According to MACE-MPA-0 (machine-learned potential), zincblende HgO has an atomic volume of 18.7 Å^3/atom. Experimentally, HgO (Imm2) has a volume of 16.13 Å³/atom (diffraction).

At the PBE+U level, Fe3NiTi2O8 (C2/c) shows an atomic volume of 11.4 Å^3/atom.

According to DFT (PBE), Al3B2P2As3 (R3m) (-3% biaxial strain in the (11-20) plane) has an atomic volume of 17.9 Å^3/atom.

According to DFT-LDA, B82 Ni2In has an atomic volume of 13.1 Å^3/atom. In the lab, it shows a volume of 12.97 Å³/atom (diffraction).

At the DFT (PBE) level, HfW5N6 (C2/m) shows an atomic volume of 11.0 Å^3/atom.

At the DFT-LDA level, zincblende Si0.5Ge0.5 shows an atomic volume of 20.8 Å^3/atom.

At the DFT (PBEsol) level, KBSi2O6 (P212121) (at 1.5 GPa) shows an atomic volume of 12.0 Å^3/atom. Experiment gives KBSi2O6 (P212121) at ambient pressure a volume of 12.23 Å³/atom (diffraction).

At the DFT-LDA level, GaAlNP (P3m1) (-2% biaxial strain in the (10-10) plane) shows an atomic volume of 14.9 Å^3/atom.

According to GFN1-xTB (tight binding), ordered GaP0.4As0.6 (R3m) has an atomic volume of 23.3 Å^3/atom.

According to DFT (PBEsol), CoCuNiSn (F-43m) has an atomic volume of 12.8 Å^3/atom.

At the DFT-LDA level, CdZn3O4 (C2/m) shows an atomic volume of 10.1 Å^3/atom.

According to PET-MAD-S 1.6 (machine-learned potential), HfSiO4 (P-421m) has an atomic volume of 10.0 Å^3/atom. Experiment gives HfSiO4 (I41/amd) a volume of 10.73 Å³/atom (diffraction).

At the PET-OMat-S+D3(BJ) (machine-learned potential) level, Rb2PdC2 (P-3m1) shows an atomic volume of 26.2 Å^3/atom. Experiment gives it a volume of 26.30 Å³/atom (diffraction).

At the PET-OMat-S (machine-learned potential) level, NiCu2AuSn2 (I4mm) shows an atomic volume of 16.9 Å^3/atom.

At the DFT-LDA level, β-Mg3As2 (P-3m1) shows an atomic volume of 20.7 Å^3/atom. In experiments on Mg3As2 (Pn-3m), the volume is 22.70 Å³/atom (diffraction).

According to DFT (PBEsol), B11 TiCu (+1.5% biaxial strain in the (110) plane) has an atomic volume of 14.1 Å^3/atom. In experiments on unstrained TiCu (P4/nmm), the volume is 14.22 Å³/atom (diffraction).

According to DFT (PBEsol), PbRuO3 (Pm-3m) (at 2.5 GPa) has an atomic volume of 12.0 Å^3/atom.

At the rigid-ion Morse (force field) level, K2NiF4-type Sr2SnO4 (I4/mmm) (+1% biaxial strain in the (100) plane) shows an atomic volume of 15.2 Å^3/atom.

According to DFT-LDA, NiCdO4 (Imma) (at 3 GPa) has an atomic volume of 12.9 Å^3/atom.

At the DFT (PBEsol) level, Nb2O5 (I4/mmm) shows an atomic volume of 18.7 Å^3/atom. When Nb2O5 (C2/c) is measured, the volume is 11.91 Å³/atom (diffraction).

At the PET-OMat-S+D3(BJ) (machine-learned potential) level, tetragonal BiOCl (P4/nmm) shows an atomic volume of 18.6 Å^3/atom. In experiments on BiOCl (P4/nmm), the volume is 18.59 Å³/atom (diffraction).

At the PET-OMAD-S (machine-learned potential) level, Cu6InSn (P4/mmm) (-1% biaxial strain in the (001) plane) shows an atomic volume of 13.6 Å^3/atom.

At the DFT (PBEsol) level, Fe2PtNi9 (Cmmm) shows an atomic volume of 11.0 Å^3/atom.

At the DFT (PBEsol) level, ordered Sc2Se1.5Te1.5 (Pm) shows an atomic volume of 23.0 Å^3/atom.